First-principles data

compound	space group	case	expt.	theory	remark	result
KNa2Ag3P2	R-3m	Cd substituting for Ag, 1 in 12	-	HSE06 hybrid DFT	-	calculated widest gap near the Fermi level 0.978 eV; calculated gap between filled and empty levels 0.000 eV
monoclinic LuSbI6	C2, monoclinic	Br_I (site 3 of 3), substitution level 1/24	-	r²SCAN+D3(BJ)-ATM	-	calculated widest gap near the Fermi level 2.660 eV; calculated gap between filled and empty levels 2.660 eV
ringwoodite (Mg2SiO4)	-	Mo_Mg, substitution level 1/16	undoped Mg2SiO4 (forsterite, Pnma): band gap = 8.7 eV (300 K, normal-incidence specular reflectance)	PBEsol+U	doubtful	calculated widest gap near the Fermi level 2.098 eV
In3Ga3P5As	Pm	neutral As-on-Ga antisite (site 2 of 3), 24-atom cell	-	HSE12s	-	calculated widest gap near the Fermi level 0.230 eV; calculated gap between filled and empty levels 0.230 eV; net spin moment of the cell 0.000 μB; largest spin moment on one atom 0.000 μB
Na2Ga2O2SSe	Pm	neutral S-on-Se antisite, 32-atom cell	-	M11	-	calculated widest gap near the Fermi level 8.042 eV; calculated gap between filled and empty levels 8.042 eV
MgCdZn6O8	Pm	neutral O vacancy (site 1 of 8), 32-atom cell	-	HSE06 hybrid DFT	-	calculated widest gap near the Fermi level 2.298 eV; calculated gap between filled and empty levels 2.298 eV
cubic CuBC4N4	P-43m, cubic	-	-	DD-RSH-CAM	-	calculated widest gap near the Fermi level 7.312 eV; calculated gap between filled and empty levels 7.312 eV
trigonal Cd5HgSe3Te3	P3m1, trigonal	neutral V_Se (site 2 of 3), 36-atom simulation cell	-	HSEsol	-	calculated widest gap near the Fermi level 0.603 eV; calculated gap between filled and empty levels 0.603 eV
rhombohedral InGaZnO4	R3m, rhombohedral	-	InGaZnO4 (phase not stated): band gap = 3.4 eV	DD-r²SCANH	-	calculated widest gap near the Fermi level 3.728 eV; calculated gap between filled and empty levels 3.728 eV
tetragonal MgCdZn2O4	P-42m, tetragonal	Bi_Mg, substitution level 1/4	-	DFT-LDA	-	calculated widest gap near the Fermi level 1.354 eV; calculated gap between filled and empty levels 0.000 eV
HfBr2I2	P-1	-	-	r²SCAN+D3(BJ)	-	calculated widest gap near the Fermi level 2.693 eV; calculated gap between filled and empty levels 2.693 eV
orthorhombic CdTe	Pmmn, orthorhombic	Al_Cd (site 2 of 2), substitution level 1/12	undoped CdTe (phase not stated): band gap = 1.5 eV (bulk crystal)	HSE06 hybrid DFT	-	calculated widest gap near the Fermi level 1.376 eV; calculated gap between filled and empty levels 0.000 eV
Ag2CO3	P21/m	Ni substituting for C, 1 in 6	undoped Ag2CO3 (monoclinic, P21/m): band gap = 2.5 eV	r²SCANh	doubtful	calculated widest gap near the Fermi level 0.787 eV; net spin moment of the cell 4 μB
zircon-type ZrSiO4	-	Na_Si, substitution level 1/6	undoped ZrSiO4 (body-centred tetragonal, I41/amd): band gap = 6.5 eV (approximate experimental value)	HSE06 hybrid DFT	-	calculated widest gap near the Fermi level 2.567 eV; calculated gap between filled and empty levels 0.000 eV; net spin moment of the cell 3 μB; largest spin moment on one atom 0.828 μB
Cs2LiMnO4	Cmc21	Cl substituting for O (site 2 of 3), 1 in 16	-	HSE06 hybrid DFT	-	calculated widest gap near the Fermi level 3.474 eV; calculated gap between filled and empty levels 3.474 eV; net spin moment of the cell 9 μB; largest spin moment on one atom 2.409 μB
monoclinic H2CdO2	Cm, monoclinic	Ga_Cd, substitution level 1/6	H2CdO2 (P-3m1): band gap = 4.45 eV (nanostructure, 40 nm, optical absorption)	HSE06 hybrid DFT	-	calculated widest gap near the Fermi level 3.094 eV; calculated gap between filled and empty levels 0.000 eV
orthorhombic Ca2SnO4	Pbam, orthorhombic	-	band gap = 5.05 eV	SCAN+rVV10	-	calculated widest gap near the Fermi level 3.399 eV; calculated gap between filled and empty levels 3.399 eV
In5Ga3Se4S4	P1	neutral S-on-Se antisite (site 3 of 4), 32-atom cell	-	OFR2	-	calculated widest gap near the Fermi level 0.933 eV; calculated gap between filled and empty levels 0.933 eV
monoclinic PbHfO3	P21/m, monoclinic	Sb_Pb, 25% Sb-doped	undoped PbHfO3 (perovskite, Pbam): band gap = 3.4 eV (optical measurement)	r2SCAN meta-GGA	-	calculated widest gap near the Fermi level 1.958 eV; calculated gap between filled and empty levels 0.000 eV
trigonal Ac2NOCl	P3m1, trigonal	-	-	r2SCAN meta-GGA	-	calculated widest gap near the Fermi level 2.091 eV; calculated gap between filled and empty levels 2.091 eV
GaAl2PSb2	Cm	-	-	HISS+SOC	doubtful: the k-points may have missed a band edge, or a crossing of bands	calculated widest gap near the Fermi level 1.465 eV; calculated gap between filled and empty levels 1.465 eV
theta-Al2O3	C2/m, monoclinic	As_Al (4-fold site), substitution level 1/16	undoped Al2O3 (θ, C2/m): band gap = 7.4 eV	r2SCAN meta-GGA	-	calculated widest gap near the Fermi level 3.677 eV; calculated gap between filled and empty levels 3.677 eV
cubic SnO2	Pa-3, cubic	Pd_Sn, substitution level 1/8	undoped SnO2 (rutile, P42/mnm): band gap = 3.8 eV (powder, UV-vis-NIR diffuse reflectance)	HSE12s	-	calculated widest gap near the Fermi level 3.818 eV; calculated gap between filled and empty levels 3.818 eV
stannite Cu2ZnGeSe4	I-42m, tetragonal	-	Cu2ZnGeSe4 (phase not stated): band gap = 1.63 eV (direct)	HSE06 hybrid DFT	doubtful	calculated widest gap near the Fermi level 0.846 eV
2H-WS2	-	Ge_S, substitution level 1/16	undoped WS2 (P63/mmc): band gap = 1.4 eV (indirect, bulk)	HSE06+D3(BJ)	-	calculated widest gap near the Fermi level 0.464 eV; calculated gap between filled and empty levels 0.066 eV
monoclinic Ga2Al2AsSb3	C2, monoclinic	-	-	HSE06 hybrid DFT	-	calculated widest gap near the Fermi level 1.310 eV; calculated gap between filled and empty levels 1.310 eV
monoclinic Ga7AlP3As5	Cm, monoclinic	Bi_As (site 4 of 5), substitution level 1/10	-	HSE06 hybrid DFT	-	calculated widest gap near the Fermi level 1.372 eV; calculated gap between filled and empty levels 1.372 eV
monoclinic Al6P5Sb	C2, monoclinic	S_Sb, substitution level 1/4	-	HSE06 hybrid DFT	-	calculated widest gap near the Fermi level 1.579 eV; calculated gap between filled and empty levels 0.000 eV
Na3MgHP2O8	P-1	Si substituting for P, 1 in 6	-	HSE06 hybrid DFT	-	calculated widest gap near the Fermi level 5.054 eV; calculated gap between filled and empty levels 1.613 eV; net spin moment of the cell 1 μB; largest spin moment on one atom 0.588 μB
zinc blende InN	-	Ru_In, substitution level 1/16	undoped InN (zincblende, F-43m): band gap = 0.61 eV (direct)	HSE06 hybrid DFT	-	calculated widest gap near the Fermi level 0.803 eV; calculated gap between filled and empty levels 0.000 eV
orthorhombic CuGeO3	-	vanadium dopant on a Ge site, substitution level 1/8	undoped CuGeO3 (orthorhombic chain germanate, Pmma): band gap = 3.5 eV (optical absorption)	HISS	not the ground state; doubtful	calculated widest gap near the Fermi level 3.542 eV
rhombohedral La2O3	R-3c, rhombohedral	-	La2O3 (P-3m1): band gap = 6.0 eV (approximate)	HSE06 hybrid DFT	-	calculated widest gap near the Fermi level 5.211 eV; calculated gap between filled and empty levels 5.211 eV